According to HSE06, rutile-type SiO2 has a calculated smallest direct band-gap energy Eg,dir of 7.77 eV and a mass per unit volume of 4.29 g cm⁻³. As measured, SiO2 (P42/mnm) has an optical gap of 8.75 eV (single crystal, 290 K, optical absorption threshold) and a density of 4.287 g/cm³ (stishovite, calculated from cell).

According to HSE06, InGa2Sb2As in Cmc21 has a calculated smallest direct band-gap energy Eg,dir of 0.75 eV and a calculated band gap with SOC of 0.58 eV.

At the HSE06 level, zinc-blende InAs in F-43m shows a calculated smallest direct band-gap energy Eg,dir of 0.42 eV. Measurements on it find a band gap of 0.42 eV (at 2 K, by photoluminescence, on a single crystal).

At the HSE06 level, Si18S35 in P1 shows a calculated smallest direct band-gap energy Eg,dir of 3.22 eV.

At the HSE06 level, Rb2P3 in Fmmm, No. 69 shows a calculated smallest direct band-gap energy Eg,dir of 1.36 eV and a calculated band gap with SOC of 1.35 eV.

At the HSE06 level, KNaTiO4 in C2/c, No. 15 shows a calculated smallest direct band-gap energy Eg,dir of 4.65 eV, a mass per unit volume of 3.05 g cm⁻³ and an energy relative to competing phases of 106 meV atom⁻¹.

At the HSE06 level, Zn3N2 in R-3m, No. 166 shows a calculated smallest direct band-gap energy Eg,dir of 1.32 eV. Experiment gives Zn3N2 (cubic anti-bixbyite, Ia-3) an optical gap of 1.31 eV (film, optical transmittance and reflectance).

According to HSE06, Pt2CsSe3 in R-3m, No. 166 has a calculated smallest direct band-gap energy Eg,dir of 1.78 eV and a calculated band gap with SOC of 1.62 eV.

According to HSE06, MgSmPmSiO6 in P2_1, No. 4 (remark: 4f levels left out) has a calculated smallest direct band-gap energy Eg,dir of 6.30 eV and a calculated band gap with SOC of 6.13 eV.

According to HSE06, AlSbO4 in P-42_1m, No. 113 has a calculated smallest direct band-gap energy Eg,dir of 3.62 eV and a calculated band gap with SOC of 3.63 eV.

At the HSE06 level, La2PbO4 in Fd-3m, No. 227 shows a calculated smallest direct band-gap energy Eg,dir of 4.08 eV and a calculated band gap with SOC of 3.25 eV.

At the HSE06 level, LiHCO3 in P2_1, No. 4 shows a calculated smallest direct band-gap energy Eg,dir of 8.13 eV.

At the r²SCAN+U level, WTi2O6 in P-31m, No. 162 shows a calculated smallest direct band-gap energy Eg,dir of 0.43 eV.

According to HSE06, SO3 in I-42d, No. 122 has a calculated smallest direct band-gap energy Eg,dir of 7.68 eV.

At the HSE06+D3 level, SiS2 in P4_2/nmc, No. 137 shows a calculated smallest direct band-gap energy Eg,dir of 2.64 eV, a mass per unit volume of 2.46 g cm⁻³ and an energy relative to competing phases of 33 meV atom⁻¹. In the lab, SiS2 (orthorhombic, Ibam) shows a density of 2.02 g/cm³.

According to HSE06, CaHgO2 in R-3m has a calculated smallest direct band-gap energy Eg,dir of 4.25 eV and a calculated band gap with SOC of 3.74 eV.